## beta-Ga2O3 (space group C2/m), (100) surface, 6.1 Å film
rSCAN results
ionization potential (IP): 7.5 eV

## AgBiS2 (space group R-3m), (11-20) slab, 4.0 Å slab
DFT (PBE) results
ionization potential (IP): 4.7 eV

## ordered K0.5Na0.5H (space group P4/mmm), (110) slab, 7.7 Å slab
DFT (PBEsol) results
ionization potential (IP): 3.7 eV

## SrCaCd4Sb4 (space group C2/m), (010) surface, 4.7 Å film
AM05 results
ionization potential (IP): 4.4 eV

## ordered Sc0.75In0.25N (space group R-3m), (11-20) slab, 6.4 Å slab
r2SCAN meta-GGA results
ionization potential (IP): 4.1 eV

## BiSbSe2Te, two-dimensional structure
DFT-LDA results
ionization potential (IP): 5.8 eV

## As2Se3, sheet
WC results
ionization potential (IP): 5.5 eV

## NaBiS2 (space group R-3m), (11-20) slab, 6.0 Å slab
r2SCAN meta-GGA results
ionization potential (IP): 4.6 eV

## chalcopyrite MgSiN2, (110) slab, 9.8 Å slab
PW91 results
ionization potential (IP): 5.4 eV

## alpha-cristobalite GeO2 (space group P4_12_12), (100) slab, 5.0 Å slab
DFT (PBEsol) results
ionization potential (IP): 8.5 eV

## WSTe (space group P-3m1), two-dimensional structure, thickness of 2 layers
PW91 results
ionization potential (IP): 5.7 eV

## MgCd2ZnS4 (space group P3m1), (11-20) slab, 10.0 Å slab
HSE06 hybrid DFT results
ionization potential (IP): 6.7 eV

## ordered InP0.5Sb0.5 (space group P3m1), (11-20) slab, 13.3 Å slab
r2SCAN meta-GGA results
ionization potential (IP): 4.9 eV

## GaInO3 (space group R-3), (0001) slab, 9.4 Å slab
r2SCAN meta-GGA results
ionization potential (IP): 6.4 eV

## GaP, (110) slab, 11.5 Å slab
RPBE results
ionization potential (IP): 5.2 eV
experiment: ionisation energy = 5.95 eV ((110) face)

## CdO (space group F-43m), (110) slab, 9.0 Å slab
DFT (PBE) results
ionization potential (IP): 5.6 eV

## Sb2Se2Te (space group R-3m), two-dimensional structure, thickness of 2 layers
PBE+D3 results
ionization potential (IP): 5.2 eV

## GaAlB2N4 (space group Cm), (010) slab, 4.2 Å slab
DFT (PBEsol) results
ionization potential (IP): 5.5 eV

## ordered Sn0.5Si0.5C (space group P6_3mc), (11-20) slab, 8.4 Å slab
HSE06 hybrid DFT results
ionization potential (IP): 5.2 eV

## wurtzite InSb, (11-20) slab, 4.6 Å slab
r2SCAN meta-GGA results
ionization potential (IP): 5.2 eV
experiment: InSb (F-43m): ionisation energy = 4.77 eV (photothreshold)

## Pb3SnO4 (space group Pm), two-dimensional structure, 1 layer thick
DFT-LDA results
remark: doubtful
ionization potential (IP): 5.1 eV

## NbSiC2 (space group P63mc), (11-20) surface, 6.4 Å film
DFT (PBEsol) results
ionization potential (IP): 4.2 eV

## rock-salt ScN, (001) slab, 18.0 Å slab
r2SCAN meta-GGA results
ionization potential (IP): 3.7 eV

## ordered Cs0.5Rb0.5O (space group Imm2), (100) slab, 6.3 Å slab
HSE06@PBE results
ionization potential (IP): 3.2 eV

## In2O3 (space group C2/c), (001) surface, 7.9 Å film
HSE06@PBE results
ionization potential (IP): 7.6 eV
experiment: In2O3 (Ia-3): ionisation energy = 8.15 eV

## AlBAs2 (space group R3m), (11-20) slab, 16.7 Å slab
HSE06@PBE results
ionization potential (IP): 5.0 eV

## GaAlAs2 (space group Cm), (010) surface, 10.0 Å film
r2SCAN meta-GGA results
ionization potential (IP): 5.5 eV

## ordered Mg0.5Zn0.5O (space group P4/mmm), (110) slab, 6.4 Å slab
DFT-LDA results
ionization potential (IP): 4.6 eV

## Cd5SeTe4 (space group R3m), (010) surface, 9.3 Å film
r2SCAN meta-GGA results
ionization potential (IP): 5.7 eV

## BN (space group P-6m2), two-dimensional structure, thickness of 4 layers
DFT-LDA results
remark: doubtful
ionization potential (IP): 6.2 eV

## Al2O3 (space group R-3), (11-20) slab, 9.6 Å slab
DFT (PBE) results
ionization potential (IP): 7.3 eV

## In2Al2Se3Te3, sheet
DFT (PBE) results
remark: doubtful
ionization potential (IP): 5.4 eV